{"formula": "YCu₂O₄ (111)", "sg": "No. 15", "xc": "PET-MAD, on structures that it relaxed and DFT didn't", "remark": "on (111), next to Cu and O", "dissociation barrier of adsorbed H₂ (MLIP, on MLIP-relaxed structures) [eV]": 0.30, "transition-state energy for H₂ dissociation (MLIP energies and geometries) [eV]": -0.09, "E_ads(dissociated H₂, adjacent fragments, MLIP//MLIP) [eV]": -0.59}
{"formula": "NiCu₈", "sg": "No. 139", "xc": "DFT (r2SCAN)", "bulk modulus B [GPa]": 171}
{"formula": "YNiSi", "sg": "No. 62", "case": "compare: structure", "xc": "DFT-LDA", "band gap calculated within the local density approximation [eV]": 0.00}
{"formula": "Ba2CaOsO6", "sg": "Fm-3m", "xc": "DFT (r2SCAN)", "density ρ [g/cm³]": 6.82, "energy relative to competing phases [meV per atom]": -63, "atomization energy per atom [eV/atom]": 5.67, "N(EF) [per eV per atom]": 0.52}
{"formula": "NbCu2", "sg": "Immm", "xc": "DFT (r2SCAN)", "magnetic moment per atom [μ_B/atom]": 0.00}
{"formula": "HgZn3O4", "sg": "Pmn21", "case": "interstitial Ag", "xc": "DFT (r2SCAN)", "remark": "may include the filling of a band, with the framework broken", "Ag binding energy (one added atom) [eV]": -2.16}
{"formula": "1T-platinum disulphide", "sg": "No. 164", "xc": "r²SCAN+D4", "mean atomic volume [Å³/atom]": 18.9, "measured": "volume = 18.26 Å³/atom (diffraction)"}
{"formula": "Y(SeO₃)F", "sg": "No. 14", "xc": "r²SCAN+rVV10", "density ρ [g/cm³]": 4.91, "energy relative to competing phases [meV per atom]": -9, "atomization energy per atom [eV/atom]": 5.36}
{"formula": "Rb₂Zn₃F₈ (311̄)", "sg": "No. 12", "xc": "r²SCAN+rVV10", "specific surface energy [J m⁻²]": 0.35}
{"formula": "Sc₃SiN", "sg": "No. 127", "xc": "DFT (r2SCAN)", "mean atomic volume [Å³/atom]": 16.3}
{"formula": "K₂Cu₂HfSe₄", "sg": "No. 12", "xc": "DFT (r2SCAN)", "magnetic moment per atom [μ_B/atom]": 0.00}
{"formula": "La₅In₃", "sg": "No. 140", "xc": "r²SCAN+rVV10", "maximum on-site magnetic moment [Bohr magnetons]": 0.21, "magnetisation μ0M [T]": 0.05, "magnitude of the spin polarisation P at the Fermi energy [%]": 22}
{"formula": "HgGa4Sb4Te", "sg": "R3m", "xc": "HSE06+D3", "E_form [eV/atom]": -0.18}
{"formula": "NiGeTeO₆", "sg": "No. 163", "xc": "r²SCAN+U", "magnetic moment per atom [μ_B/atom]": 0.00}
{"formula": "NaBi3O4Br2", "sg": "Cmcm", "xc": "the study of doping limits (r²SCAN, against HSE06's band edges)", "p-type pinning energy relative to the VBM [eV]": 1.43, "n-type dopability limit below the conduction-band minimum (CBM) [eV]": 0.31}
{"formula": "LuFe₆Sn₆", "sg": "No. 191", "xc": "DFT (PBEsol)", "magnetic moment per atom [μ_B/atom]": 0.00}
{"formula": "NaSi (sodium monosilicide)", "sg": "No. 15", "xc": "hybrid DFT (HSE06)", "calculated minimum vertical gap between the valence and conduction bands [eV]": 1.77}
{"formula": "ThAuAl₂ (131)", "sg": "No. 63", "xc": "DFT (r2SCAN)", "specific surface energy [J m⁻²]": 1.20}
{"formula": "RhIr₄ (121)", "sg": "No. 87", "xc": "r²SCAN+rVV10", "specific surface energy [J m⁻²]": 2.95}
{"formula": "Ti₂VPd", "sg": "No. 225", "xc": "DFT (r2SCAN)", "calculated bandgap [eV]": 0.00}
{"formula": "Zn₆VO₄(PO₄)₃", "sg": "No. 1", "xc": "DFT (r2SCAN)", "r2SCAN high-frequency relative permittivity": 2.95}
{"formula": "ZnIn₂SnO₆", "sg": "No. 146", "xc": "hybrid DFT (HSE06)", "calculated minimum vertical gap between the valence and conduction bands [eV]": 3.07, "density ρ [g/cm³]": 7.03, "energy relative to competing phases [meV per atom]": 45}
{"formula": "UZr₄N₅", "sg": "No. 87", "xc": "DFT (r2SCAN)", "mean atomic volume [Å³/atom]": 12.5}
{"formula": "Ag₂CdGeTe₄", "sg": "No. 82", "xc": "G0W0@r²SCAN (with r²SCAN's spin-orbit coupling added)", "calculated smallest direct gap from G0W0 with spin-orbit coupling [eV]": 0.59, "calculated energy of the minimum direct gap above Eg in G₀W₀ with SO coupling [eV]": 0.00}